First-principles data

Compound	Symmetry	Case	Theory	Remark	Mean atomic volume [Å³ per atom]	observed
211 MAX phase Ta2AlC	-	(11-20) biaxial strain, ε = -1%	DFT-HSE06	-	14.0	-
Mn4S3Se	Cm	-	DFT-r2SCAN	not the ground state	23.3	-
intermetallic Nb3Co2Mg3	P-62m	-	PET-OMat-S (machine-learned potential)	-	16.8	-
alpha-V2O5	Pmmn	-	optB88-vdW	-	12.7	volume 12.65 Å³/atom (diffraction)
RuRh5	P2/m	-	DFT-HSE06	-	13.4	-
TiRuFeGe	F-43m	-	vdW-DF2	-	14.1	-
LaGdLu2Co4Si4	Imm2	-	DFT-PBEsol	-	17.0	-
ZnLaCoAl2	P4/mmm	-	DFT-PBEsol	-	18.6	-
intermetallic Re7Os	P-6m2	-	DFT-PBEsol	-	14.5	-
Sr2SeTe	P4/nmm	-	optB88-vdW	-	39.4	-
CdHg3Te4 (cadmium mercury telluride)	I-42m	-	optPBE-vdW	-	37.2	-
beta-Si3N4	P63/m	-1% uniaxial strain along [0001]	GFN1-xTB (tight binding)	-	11.3	unstrained Si3N4 (P63/m): volume 10.39 Å³/atom (150 K, diffraction)
PCl3	P-1	-	PET-OMAD-S+D3(BJ) (machine-learned potential)	-	25.5	-
BaO (barium oxide)	P63/m	-	rigid-ion Morse (force field)	-	35.1	-
GaAlBAs3	P3m1	(0001) biaxial strain, ε = +3%	DFT-r2SCAN	-	20.8	-
intermetallic Ca2Pt3Cu	R-3m	-	PET-OMat-S (machine-learned potential)	-	18.5	-